cadmium(II) oxide (CdO) in P6_3/mmc, #194; OFR2; V/N: 15.3 A^3/atom; vs measured: CdO (Fm-3m): volume 12.94 Å³/atom (diffraction)
K2HgSiS4 in I-42m, #121; MS1; hole conductivity effective mass (directional harmonic mean): 1.683 mₑ
copper aluminum sulfide (CuAlS2) in P4_2/m, #84; r2SCAN+D4; static k value: 5.8; vs measured: CuAlS2 (I-42d): static permittivity 7
CaZnGa6 in P4/mmm, #123; r2SCAN+D3(BJ); density of electronic states g(E) within roughly 0.2 eV on either side of the Fermi level: 0.302 states/eV per atom